DFT results

Q: What does HSE03 give for Cs2AuGaCl6 (space group Fm-3m, cubic) (keeping the Rb2AuGaCl6 lattice)?
A: The computed minimum vertical band gap is 0.213 eV.

Q: What does PBE0@PBE give for γ-SnF2 (space group P41212, tetragonal) (biaxially strained by +1% in the (001) plane)?
A: The computed minimum vertical band gap is 5.569 eV.

Task: estimate the PBE+D3(BJ) result for InGa5S6 (space group Cm).
Answer: computed minimum vertical band gap 1.411 eV

As measured, LiNbO3 (R3c) at ambient pressure has a smallest direct gap of 4.0 eV (single crystal, 298 K, direct transition).
Q: What does HSE06@PBE give for paraelectric LiNbO3 (space group R-3c) (at 6 GPa)?
A: The computed minimum vertical band gap is 4.685 eV.

Task: estimate the HSE06@PBE result for Na2CO3 (space group C2/m, monoclinic).
Answer: computed minimum vertical band gap 5.955 eV

Task: estimate the GGA-PBEsol result for Mg4ZrSiO8 (space group C2/m, monoclinic).
Answer: computed minimum vertical band gap 3.248 eV

Q: What does GGA-PBE give for CSiO4 (space group C2221, orthorhombic)?
A: The computed minimum vertical band gap is 6.314 eV.

Q: What does GGA-PBEsol give for MgZn6O7 (space group C2/m, monoclinic)?
A: The computed minimum vertical band gap is 1.160 eV.

Task: estimate the HSE06@PBE result for SnGeSb4Se8 (space group Cm).
Answer: computed minimum vertical band gap 0.506 eV

Measurements on ZrO2 (tetragonal, P42/nmc) find a smallest direct gap of 5.87 eV (film, nanostructure, 5 nm layers in Al2O3 nanolaminate, Al2O3 absorption subtracted, optical transmission and reflection).
Task: estimate the HSE06@PBE result for t-ZrO2 (-2.4% axial strain in the [001] direction).
Answer: computed minimum vertical band gap 5.910 eV

Task: estimate the GFN1-xTB (tight binding) result for ordered W0.25Mo0.75S2 (space group Imm2, orthorhombic) (biaxially strained by -0.5% in the (010) plane) (remark: doubtful: it relaxed to a cell whose proportions differ from the given one's by over 8%).
Answer: computed minimum vertical band gap 1.309 eV

Task: estimate the HSE06@PBE result for ordered GaTe0.25Se0.75 (space group P3m1, trigonal).
Answer: computed minimum vertical band gap 1.098 eV

Measurements on AlN (F-43m) find a smallest direct gap of 5.93 eV (film, spectroscopic ellipsometry).
Q: What does LDA give for zincblende AlN (under biaxial strain of +2% in the (111) plane, other dimensions fixed)?
A: The computed minimum vertical band gap is 3.706 eV.

Task: estimate the GGA-PBE result for ordered Zr0.5Hf0.5S2 (space group P-4m2, tetragonal).
Answer: computed minimum vertical band gap 0.912 eV

Task: estimate the GGA-PBE result for In2GaAl2Sb5 (space group R3m) (-0.5% uniaxial strain along [1-100]) (remark: doubtful: the gap is so narrow that the bands may be crossed or inverted).
Answer: computed minimum vertical band gap 0.036 eV

As measured, SiC (F-43m) has a smallest direct gap of 6.0 eV (3C, 298 K).
Q: What does GGA-PBE give for zincblende SiC?
A: The computed minimum vertical band gap is 4.527 eV.

Task: estimate the LAK result for ordered W0.5Mo0.5S1.5Se0.5 (space group P3m1, trigonal) (biaxially strained by +2.4% in the (0001) plane).
Answer: computed minimum vertical band gap 1.429 eV

Q: What does PBE0@PBE give for SnSi3O8 (space group Pmmm) (+2% biaxial strain in the (001) plane)?
A: The computed minimum vertical band gap is 5.253 eV.

Task: estimate the PBEsol+D4 result for tetragonal SrC2 (space group I4/mmm, tetragonal) (-3% axial strain in the [110] direction).
Answer: computed minimum vertical band gap 2.061 eV

Q: What does B3LYP give for ordered Sn0.5Si0.5O2 (space group C2221, orthorhombic)?
A: The computed minimum vertical band gap is 5.068 eV.

Measurements on NbNO (P21/c) find an optical gap of 2.1 eV (at an unstated temperature, on a film).
Task: estimate the GW (G0W0@PBEsol) result for NbNO (space group I41md, tetragonal) (P = 16 GPa).
Answer: computed minimum vertical band gap 2.187 eV

Task: estimate the HSE06@PBE result for RbAu (space group Pm-3m).
Answer: computed minimum vertical band gap 2.020 eV

Q: What does HSE06@PBE give for SnHf2SiO8 (space group P2)?
A: The computed minimum vertical band gap is 5.491 eV.

Task: estimate the GGA-PBEsol result for ordered Sn0.125Ge0.125Si0.75 (space group R3m, rhombohedral).
Answer: computed minimum vertical band gap 0.196 eV